Computed values

Crystal; Symmetry; Method; Remark; Magnetic moment per atom [μ_B/atom]; observed
Ge(PO4)(OH); Cc, monoclinic; r2SCAN+D4; -; 0.00; -
Zn4Sn3ON6; I-4m2, tetragonal; r2SCAN; -; 0.00; -
CsAg2Bi; I41/amd; r2SCAN+rVV10; -; 0.00; -
MnPtGe; P63/mmc, hexagonal; r2SCAN; -; 1.39; MnPtGe (P-62c): saturation moment per atom 1.1 μB (powder, 1.8 K, SQUID magnetometry)
Sr4MnO5; R-3m, rhombohedral; r2SCAN; -; 0.00; -
TlPdSb2O8; Immm, orthorhombic; r2SCAN; -; 0.00; -
CrVO3; R3c, rhombohedral; PBE; -; 0.20; -
Mn2CuPSe; P-6m2, hexagonal; r2SCAN; -; 0.00; -
YHfN2F; Pna21, orthorhombic; r2SCAN; -; 0.00; -
Pb4NdTe5; R-3m, rhombohedral; r2SCAN+rVV10; 4f moments left out; 0.00; -
C14 YMg2; -; PBE; -; 0.00; -
RaSrI4; I41/amd; HSEsol; -; 0.00; -